Zn5Se2Te3 (I-4m2)
functional: TM
calculated band gap: 1.39 eV

Ni2AuSn (Fm-3m)
functional: GGA-PBEsol
remark: without LO-TO splitting
top optical phonon: 199 cm⁻¹

Li2CaOTe (P4/mmm)
functional: SevenNet-l3i5 (machine-learned potential)
bulk modulus: 52 GPa

CaAl2S4 (P-42m)
functional: r²SCAN
remark: without LO-TO splitting
top optical phonon: 496 cm⁻¹

Li2TeBr6 (R-3)
functional: HSE06+D3
volume: 28.4 Å³ per atom

NaLiCdSnS3Se (P1)
functional: GGA-PBEsol
bulk modulus: 36 GPa

SnB2TiS6 (R-3)
functional: GGA-PBEsol
remark: without LO-TO splitting
top optical phonon: 814 cm⁻¹

Ge2BiGaTe5 (Cm), on the lattice of Ge2BiSbTe5
functional: r²SCAN
mean distance to the nearest neighbour: 2.733 Å
mean distance from the Ga site to its 6 nearest neighbours: 3.027 Å

In3P2As (Imm2)
functional: r²SCAN
volume: 26.6 Å³ per atom

PoTe3Cl4 (Cm)
functional: r2SCAN+D3(BJ)-ATM
mean electron mass: 0.24 electron masses

WNi2Pt2 (C2/m)
functional: PET-OMat-S (machine-learned potential)
energy of formation: -0.24 eV per atom

RhGaBr6 (C2)
functional: rVV10
shear modulus (Hill average): 11.68 GPa
Young's modulus (Hill average): 29.88 GPa
Poisson's ratio (Hill average): 0.280

Ti3WRu2 (P4/mmm)
functional: r²SCAN
resistivity from phonons at 300 K (in the basal plane): 10.04 μΩ cm
resistivity from phonons at 300 K (along c): 14.61 μΩ cm
electron-phonon coupling constant λ: 0.361
electrons' mean free path at 300 K: 10.34 nm

B2 FeV, -3% biaxial strain in the (001) plane
functional: rSCAN
remark: doubtful
volume: 12.1 Å³ per atom
expt.: unstrained FeV (Pm-3m): volume 12.32 Å³/atom (diffraction)

Ni2Cu3 (C2/m)
functional: GGA-PBEsol
longitudinal speed of sound in a polycrystal: 5.599 km/s
transverse speed of sound in a polycrystal: 2.835 km/s
elastic Debye temperature: 427.1 K

Mg3Cd4S5Se2 (R3m), on the lattice of Mg3Zn4S5Se2
functional: r2SCAN0+SOC
calculated band gap: 3.87 eV